Calculated properties

Task: estimate the GFN1-xTB (tight binding) result for GeSi3C4 (space group Pmm2).
Answer: volume 15.9 Å³/atom

Task: estimate the rev-vdW-DF2 result for ZrMoSiGe (space group Pmmm) (at 12 GPa).
Answer: volume 15.6 Å³/atom

Q: What does DFT-PBEsol give for TaSi2C2Sn (space group P3m1)?
A: The volume is 14.2 Å³/atom.

Task: estimate the MACE-MPA-0 (machine-learned potential) result for CdZnO2 (space group Cm) (Cm order with 50% unlike pairs).
Answer: volume 14.6 Å³/atom

Q: What does DFT-PBEsol give for GaAlNP (space group Cm) (+0.8% biaxial strain in the (001) plane)?
A: The volume is 15.2 Å³/atom.

Task: estimate the PBE+D3(BJ) result for Hg2Ga2Se3Te (space group P3m1).
Answer: volume 25.4 Å³/atom

Task: estimate the DFT (LDA) result for h-boron nitride.
Answer: volume 8.7 Å³/atom
Experimentally, it has a volume of 9.04 Å³/atom (diffraction).

Task: estimate the DFT-PBEsol result for AsTe (space group Fm-3m) (+1% biaxial strain in the (111) plane).
Answer: volume 25.0 Å³/atom